{"compound": "CuAgCl8", "space_group": "C2", "method": "HSE06+D3(BJ)", "calculated bandgap energy [eV]": 0.00}
{"compound": "MgLaNiAl", "system": "(110)-oriented film, about 8 Å thick (on the ordered crystal's own axes), with Ga for the outermost Al", "method": "r2SCAN meta-GGA", "N(E) within ~0.2 eV of EF [states/eV per atom]": 0.667}
{"compound": "Fe4Pt5", "space_group": "I4/mmm", "system": "(110) surface, 22.7 Å film", "method": "MEAM (force field)", "specific surface energy [J m-2]": 2.49}
{"compound": "MoGaO4(110) slab", "space_group": "I41md", "system": "4.6 Å film", "method": "HSE03", "remark": "doubtful: this k-mesh is coarse for a metal", "E_vac − E_CBM [eV]": 4.72}
{"compound": "Hf2Ta2WC5", "space_group": "R-3m", "method": "r2SCAN meta-GGA", "a [Å]": 3.193, "lattice constant c [Å]": 38.90}
{"compound": "NiV2S4", "space_group": "C2/m", "system": "(001) surface, 15.6 Å film", "method": "vdW-DF2", "calculated bandgap energy [eV]": 0.00}
{"compound": "YTi2Co2(100) slab", "space_group": "I4/mmm", "system": "8.2 Å film", "method": "r2SCAN+rVV10", "N(E) within ~0.2 eV of EF [states/eV per atom]": 1.108}
{"compound": "InGaCrAlO6", "space_group": "R3", "method": "DFT-LDA", "volume per atom [Å³/atom]": 9.7}
{"compound": "Mg6Y2Zr(11-20) slab", "space_group": "P6/mmm", "system": "8.9 Å film", "method": "DFT (PBEsol)", "specific surface energy [J m-2]": 0.99}
{"compound": "Ag2ZnCoTeO6", "space_group": "C2", "method": "DFT-LDA", "total magnetic moment per atom [μB per atom]": 0.27}
{"compound": "Ga5As4Sb(100) slab", "space_group": "I-4", "system": "9.1 Å film", "method": "PET-OMat-S+D3(BJ) (machine-learned potential)", "specific surface energy [J m-2]": 0.94}
{"compound": "ZnIn2Se4 (zinc indium selenide)", "space_group": "P-42m", "experimental value": "ZnIn2Se4 (I-4): electronic permittivity = 6.84 (film, nanostructure, transmittance and reflectance)", "method": "DFT (PBEsol)", "remark": "doubtful", "mean high-frequency relative permittivity": 8.375, "orientationally averaged refractive index in the long-wavelength limit": 2.894}